Crystal & Space group & Theory & Result & measured \\
\hline
ZrTa3C4 & R-3m & vdW-DF & density of states within about 0.2 eV of the Fermi level 0.298 states/eV per atom & - \\
ordered HgS0.5Se0.5 & P3m1 & PET-OMat-S (machine-learned potential) & lowest optical phonon at the zone centre (negative if imaginary) 23.67 cm⁻¹ & - \\
ordered GeS0.5Se0.25Te0.25 & Pm & DFT-LDA & electron effective mass 0.23 m_e & - \\
Co & Im-3m & r2SCAN meta-GGA & volume 11.0 Å³/atom & Co (Fm-3m): volume 11.13 Å³/atom (291 K, diffraction) \\